First-principles data

We ran r2SCAN+U on SrMgVF6 (strontium magnesium vanadium fluoride) (space group P-31c, No. 163) and found that its volume is 14 Å³ per atom.

In the lab, MnNb2O6 (Pbcn) shows a volume of 11.73 Å³/atom (diffraction). We ran r2SCAN+U on MnNb2O6 (manganese niobium oxide) (space group Pbcn, No. 60) and found that its volume is 12 Å³ per atom.

When BaCd2SbAs (space group P3m1) is calculated with r2SCAN+rVV10, the volume is 30 Å³ per atom.

We ran r²SCAN on V3PtBe8 (space group P3m1) and found that its volume is 10 Å³ per atom.

In the lab, ScNi5 (P6/mmm) shows a volume of 12.34 Å³/atom (diffraction). When ScNi5 (space group P6/mmm) is calculated with r²SCAN, the volume is 12 Å³ per atom.

When the Y-Pt compound YPt5 (space group P6/mmm, No. 191) is calculated with r²SCAN, the volume is 18 Å³ per atom.

When Tl3Np3TiS8 (space group R-3m) is calculated with r2SCAN+rVV10, the volume is 27 Å³ per atom.

When the Cu-In-Sn compound Cu6InSn (space group P-6m2, No. 187) is calculated with r²SCAN, the volume is 14 Å³ per atom.

We ran r²SCAN on LiEu2RuO6 (space group P21/c) and found that its volume is 12 Å³ per atom.

In the lab, C12H26N2O10 (P-1) shows a volume of 8.23 Å³/atom (120 K, diffraction). We ran r2SCAN+rVV10 on C12H26N2O10 (space group P-1) and found that its volume is 8 Å³ per atom.

When the Hf-Ti compound Hf4Ti3 (space group P63/m, No. 176) is calculated with r²SCAN, the volume is 20 Å³ per atom.

When Pa3As4 (protactinium arsenide) (space group I-43d, No. 220) is calculated with r²SCAN, the volume is 23 Å³ per atom.

We ran r²SCAN on CaPd3Ge2 (calcium palladium germanide) (space group C2/m, No. 12) and found that its volume is 18 Å³ per atom.

When V2Rh5Si (vanadium rhodium silicide) (space group Pbam, No. 55) is calculated with r²SCAN, the volume is 13 Å³ per atom.

We ran r²SCAN on the Sc-Mg-Zn compound ScMgZn6 (space group Amm2, No. 38) and found that its volume is 16 Å³ per atom.

We ran r²SCAN on the Ca-Zr-Pt compound CaZrPt (space group P4/nmm, No. 129) and found that its volume is 26 Å³ per atom.